Computed values

r2SCAN+D3(BJ) gives AlAgSSe [R3m, rhombohedral] (remark: without LO-TO splitting) a top zone-centre optical mode of 556 cm^-1.

BLYP+D3(BJ) predicts that AlGa<sub>3</sub>TlP<sub>5</sub> [R3m, rhombohedral] has a volume per atom of 22 Å^3/atom.

DFT-PBE gives AlCoRuNb [P4mm, tetragonal] (+1% uniaxial strain parallel to [001]) a calculated bandgap energy of 0.0 eV.

DFT (LDA) predicts that NiPdGeSi [Pmc2<sub>1</sub>, orthorhombic] (-2.4% uniaxial strain parallel to [100]) has a density of states within about 0.2 eV of the Fermi energy of 0.261 states/eV per atom, a strain-induced change in total energy of 2.792 meV/atom and a longitudinal stress in uniaxial tension (+) or compression (−) of -2.090 GPa.

PET-OMAD-S (machine-learned potential) predicts that NbHfSi<sub>4</sub> [Amm2, orthorhombic] has a formation enthalpy of -0.6 eV/atom.

DFT (LDA) predicts that 2H-WSSe [P6<sub>3</sub>mc, hexagonal] (+2% equibiaxial strain in (0001), other strain components zero) has an electron band mass of 0.52 m_0.

HSE06@PBE predicts that SnHf<sub>2</sub>SiO<sub>8</sub> [I-4m2, tetragonal] (+1% (100) biaxial strain) has a calculated bandgap energy of 4.8 eV.

DFT-PBEsol gives GaAlO3 [Pmn21] (-0.5% biaxial strain in the (001) plane) (remark: doubtful) a direction-averaged hole mass m<sub>h</sub> (harmonic mean) of 2.373 m_0.

DFT-PBEsol predicts that HfZrO4 [Pc] (+2.4% uniaxial strain along [010]) has a direction-averaged hole mass m<sub>h</sub> (harmonic mean) of 2.204 m_0, a strain-induced change in total energy of 5.851 meV/atom and a longitudinal stress in uniaxial tension (+) or compression (−) of 7.112 GPa.

DFT-PBE predicts that LiLaTi2O6 [P4/mmm] has a formation enthalpy of -3.0 eV/atom.

DFT-PBE predicts that SnTaS<sub>2</sub> [P6<sub>3</sub>/mmc, hexagonal] has a density of states within about 0.2 eV of the Fermi energy of 0.353 states/eV per atom.

revTPSS predicts that a 2D slab of AsSbSeTe<sub>2</sub> has an E<sub>vac</sub> − E<sub>CBM</sub> of 4.3 eV.

DFT (LDA) predicts that Sc<sub>2</sub>ZnSiO<sub>6</sub> [I4/m, tetragonal] has a volume per atom of 9 Å^3/atom.

PET-MAD-S 1.6 (machine-learned potential) predicts that AsGa<sub>2</sub>AlN<sub>4</sub> [Pm, monoclinic] has a softest optical mode frequency at q = 0 (negative if unstable) of 120.9 cm^-1.

PET-OMat-S (machine-learned potential) predicts that W<sub>3</sub>TaSi<sub>8</sub> [Immm, orthorhombic] (remark: without LO-TO splitting) has a top zone-centre optical mode of 411 cm^-1.

DFT-PBEsol gives Co<sub>8</sub>AlMo<sub>2</sub>Ti [P3m1, trigonal] a density of states within about 0.4 eV of the Fermi energy of 1.418 states/eV per atom, a spin polarization P close to the Fermi level of -4.79 % and a largest single-site spin moment (m<sub>max</sub>) of 0.845 μB.

DFT-r2SCAN gives In2NiSn [P3m1] a density of states within about 0.2 eV of the Fermi energy of 0.501 states/eV per atom.

DFT-PBEsol gives GeSi<sub>2</sub>O<sub>6</sub> [C222, orthorhombic] (+3% (001) biaxial strain) (remark: doubtful) a direction-averaged hole mass m<sub>h</sub> (harmonic mean) of 2.829 m_0.

DFT-PBE gives InBaAs [P3m1, trigonal] a c<sub>13</sub> of 25.70 GPa, a c<sub>33</sub> of 43.10 GPa and a c<sub>44</sub> of 25.55 GPa.

PET-OMat-S (machine-learned potential) gives BeLiAs [P4/nmm, tetragonal] (-2% uniaxial strain parallel to [100]) a softest optical mode frequency at q = 0 (negative if unstable) of 119.0 cm^-1.

PBE+D3(BJ) gives ReMoW<sub>2</sub>S<sub>8</sub> [P3m1, trigonal] (at p = 2 GPa) a relative volume variation of -3.318 %.

WC gives CsCl-type TiPd a density of states within about 0.2 eV of the Fermi energy of 1.507 states/eV per atom and an average band velocity magnitude at E<sub>F</sub> of 3.684 10⁵ m/s.

Experimentally, CuTi (P4/mmm) has a volume of 14.08 Å³/atom (diffraction). EAM (force field) gives CsCl-type CuTi (starting from the P4/mmm structure) a volume per atom of 15 Å^3/atom.

PET-OMat-S (machine-learned potential) predicts that NiPdPt<sub>2</sub>Ge<sub>4</sub> [Pm, monoclinic] has a volume per atom of 16 Å^3/atom.

DFT-PBEsol predicts that Zr<sub>2</sub>La<sub>2</sub>O<sub>7</sub> [Fd-3m, cubic] (-2.4% [001] uniaxial strain, lateral dimensions fixed) has an electron band mass of 0.96 m_0.

DFT-PBE predicts that NaLiNb2O6 [R3] has a direction-averaged hole mass m<sub>h</sub> (harmonic mean) of 2.682 m_0.

PET-OMat-S (machine-learned potential) predicts that SnC<sub>8</sub>Si [P1, triclinic] (ordered, space group P1, 80% unlike pairs) has a formation enthalpy of 0.8 eV/atom.

r2SCAN+D3(BJ) predicts that inverse perovskite Ba3PbO [Pm-3m] (-2.4% biaxial strain in the (001) plane, other dimensions held) has a calculated bandgap energy of 0.0 eV.

MACE-MPA-0 (machine-learned potential) predicts that Ga<sub>3</sub>LuO<sub>6</sub> [Cm, monoclinic] has a volume per atom of 13 Å^3/atom.

In the lab, Pd3Rb2Se4 (Fddd) shows a = 11.075, b = 27.094, c = 6.355 Å (orthorhombic Fddd, layered kagome, powder XRD, on the paper's own axes). DFT-PBEsol gives Pd<sub>3</sub>Rb<sub>2</sub>Se<sub>4</sub> [Fddd, orthorhombic] a unit-cell edge length a of 6.346 Å, a lattice parameter b of 11.08 Å, a cell parameter along the c axis of 26.97 Å, a crystal density of 5.646 g/cm3, a ⟨d<sub>NN</sub>⟩ of 2.709 Å and a min. Rb–1NN distance of 3.610 Å.

PBE+D4 gives Al<sub>2</sub>BiLaO<sub>6</sub> [R32, rhombohedral] an electron band mass of 0.32 m_0.

DFT-PBE gives SnGeO<sub>4</sub> [Cmmm, orthorhombic] (+1.5% uniaxial strain parallel to [100]) a unit-cell edge length a of 6.625 Å, a lattice parameter b of 6.659 Å, a cell parameter along the c axis of 3.066 Å, a crystal density of 6.269 g/cm3, a ⟨d<sub>NN</sub>⟩ of 1.965 Å and a min. Ge–1NN distance of 1.940 Å.